orthorhombic Br3 Cs1 Na2 (space group Immm); r²SCAN+rVV10; computed band gap Eg 4.62 eV
trigonal As2 Cu1 Li2 Y1 (space group P3m1); r2SCAN; density ρ 5.25 g cm⁻³; formation energy ΔEcp relative to the most competing phases -4 meV per atom; cohesive energy 3.82 eV/atom
cubic Mn2 Ti1 (space group Fd-3m), spin-paired calculation; r2SCAN; E_form 0.04 eV/atom [experiment: Mn2 Ti1 (P63/mmc): formation enthalpy = -87 kJ/mol, or -0.3 eV per atom (give or take 0.023, at 298 K, by drop calorimetry)]
TiP-type HfAs (space group P63/mmc); r²SCAN+rVV10; magnetic moment 0.00 μ_B/atom
tetragonal Bi1 Br1 O2 Pb1 (space group P4/mmm); DD-RSH-CAM with spin-orbit coupling; computed band gap Eg 2.01 eV [experiment: Bi1 Br1 O2 Pb1 (anti-ThCr2Si2 type): band gap = 2.47 eV]
α-CsSnI3 (space group Pm-3m); HSE06; computed Eg (direct) 0.76 eV; density ρ 4.28 g cm⁻³; formation energy ΔEcp relative to the most competing phases 8 meV per atom
triclinic I1 Mo1 O7 Sc1 (space group P-1); r²SCAN+D4; E_form -1.94 eV/atom
Mo (space group Im-3m); r2SCAN; volume 15.6 Å³ per atom [experiment: volume = 15.57 Å³/atom (diffraction)]
orthorhombic Li1 S2 Y1 (space group Cmmm); HSE06; E_form -2.03 eV/atom
Bi6Mg3Te2Br8 (space group P-1); r²SCAN with spin-orbit coupling; r2SCAN spin splitting at the valence band maximum 0.000 meV; Rashba parameter at the VBM (r2SCAN) 0.00 eV Å; r2SCAN spin splitting at the conduction band minimum 0.000 meV; Rashba parameter at the conduction band minimum (r2SCAN) 0.00 eV Å; ΔE_valley (VBM, r2SCAN) 0.000 meV
cubic Ni1 Ta7 (space group Pm-3); PBE; computed band gap Eg 0.00 eV
cubic AlAs; r2SCAN; magnetic moment 0.00 μ_B/atom
monoclinic Cs1 N3 (space group C2/m); HSE06; computed band gap Eg 5.58 eV
cubic Cr1 Li1 Se2 (space group Fd-3m); PBE; E_form -0.82 eV/atom
orthorhombic Dy1 F1 S1 (space group Pnma); PBE; E_form -3.00 eV/atom
tetragonal Ba3 Nb4 O13 (space group I4/mmm), spin-paired calculation; r2SCAN; density ρ 5.84 g cm⁻³; cohesive energy 6.49 eV/atom